First-principles data

K4Nb2S11 (Pca21) | BEEF-vdW | volume: 28.0 Å³ per atom [measured: volume 25.87 Å³/atom (293 K, diffraction)]
polydymite (Ni$_3$S$_4$) | rev-vdW-DF2 | spin moment of Ni: 0.00 μB
BLiO$_2$ (P2$_1$/c) | rVV10 | formation energy: -2.52 eV per atom [measured: formation enthalpy -246.7 kcal/mol, or -2.674 eV/atom (298 K)]
1T-NiTe$_2$ (P-3m1) | DFT-LDA | lattice constant a: 3.799 Å | lattice constant c: 5.106 Å [measured: a = 3.861, c = 5.297 Å (CdI2 type)]
Mn$_3$Sn (P6$_3$/mmc) | HSE06+D3 (remark: D3 may have made this false; near a switch in D3) | Debye temperature: 327 K
A15 Nb$_3$Pb | PBE0 | formation energy: -0.04 eV per atom [measured: formation enthalpy -41.6 kJ/mol (high-temperature direct synthesis calorimetry)]
B1 MnO | GGA-PBE (remark: in its own antiferromagnetic order) | net magnetic moment: 0.00 μB per atom
γ′-Ni3Al (Pm-3m) | vdW-DF2 | bulk modulus: 151 GPa [measured: bulk modulus 179 GPa (from single-crystal elastic moduli)]
B2 TiNi (Pm-3m) | optB86b-vdW | lattice constant a: 2.987 Å [measured: a = 3.015 Å (B2, 298 K)]
monoclinic O$_2$W (P2$_1$/c) | vdW-DF2 | lattice constant a: 5.703 Å | lattice constant b: 5.007 Å | lattice constant c: 5.803 Å | cell angle β: 120.21 degrees [measured: a = 4.86, c = 2.77 Å (distorted rutile, rutile-type tetragonal cell of distorted structure, on the paper's own axes)]
corundum-type Mg$_4$O$_9$Ta$_2$ | RPBE | formation energy: -2.66 eV per atom
Ga$_2$GeS$_6$Sn (Fdd2) | r²SCAN+rVV10, corrected for spin-orbit coupling | computed least direct gap: 1.51 eV
Ho-211 (BaCuHo$_2$O$_5$) | revPBE+D3 (remark: of the electrons alone, at long wavelengths) | refractive index: 2.53 | birefringence: 0.500
triclinic CuO$_4$W | GGA-PBE | spin moment of Cu: 0.56 μB [measured: ordered moment 0.67 μB (triclinic cuproscheelite, for Cu)]
L12 FePt$_3$ | r²SCAN | spin moment of Fe: 3.62 μB [measured: ordered moment 3.3 μB (Cu3Au type, for Fe, atomically ordered, neutron diffraction)]
Ir2S3 (Pbcn) | optB88-vdW | volume: 16.2 Å³ per atom
α-O$_5$V$_2$ (Pmmn), at the r2SCAN+rVV10 geometry | r²SCAN0 | computed band gap: 4.29 eV [measured: optical gap 2.31 eV (powder, diffuse reflectance)]
Ge$_2$Hf$_3$ (P4/mbm) | r²SCAN+D3 | lattice constant a: 7.087 Å | lattice constant c: 3.683 Å [measured: a = 7.06, c = 3.72 Å (U3Si2 type)]
OZn | PBE0 | bulk modulus: 146 GPa [measured: bulk modulus 136 GPa (wurtzite (B4), powder, 300 K, high-pressure XRD)]
ferroelectric NNaO$_2$, based on the r2SCAN crystal structure | RPA (remark: Reuss's bound; on PBEsol's orbitals, and not r²SCAN's; only a stand-in for this quantity) | bulk modulus: 28 GPa [measured: bulk modulus 21.9 GPa (single crystal, X-ray diffraction in a diamond anvil cell)]
rhombohedral perovskite AlO$_3$Pr | PBE+D3 | formation energy: -3.32 eV per atom
Al$_2$H$_2$O$_6$Si (Pnma) | HSEsol | formation energy: -2.60 eV per atom
chalcopyrite AgFeSe2 (I-42d) | MS2 | computed band gap: 0.65 eV [measured: band gap 0.23 eV (chalcopyrite)]
ClO$_3$Rb (R3m) | GGA-PBE | highest phonon at Γ with LO-TO splitting: 974 cm⁻¹
sulvanite Cu3NbS4 (P-43m) | HSEsol | formation energy: -0.74 eV per atom
ReO3-type F$_3$Sc | DFT-LDA | elastic constant C33: 281 GPa | elastic constant C44: 17.9 GPa | elastic constant C66: 17.9 GPa
AlN | GGA-PBEsol | formation energy: -1.49 eV per atom [measured: formation enthalpy -318.6 kJ/mol (hexagonal)]
spinel MnCr2S4 (Fd-3m) | optB88-vdW | volume: 18.1 Å³ per atom [measured: volume 18.45 Å³/atom (diffraction)]
strontiofluorite (F$_2$Sr) | vdW-DF2 | elastic constant C33: 115 GPa | elastic constant C44: 28.2 GPa | elastic constant C66: 28.2 GPa [measured: C44 31.7 GPa (cubic, single crystal, 298 K)]
BaGa$_4$Se$_7$ (Pc) | HSE06+D3 | computed band gap: 2.67 eV [measured: band gap 2.64 eV]
C$_4$K$_2$N$_4$Zn (Fd-3m) | LAK | bulk modulus: 23 GPa
Te$_2$W (Pmn2$_1$) | LAK (remark: the same as without the splitting, since it is a metal in LAK) | highest phonon at Γ with LO-TO splitting: 235 cm⁻¹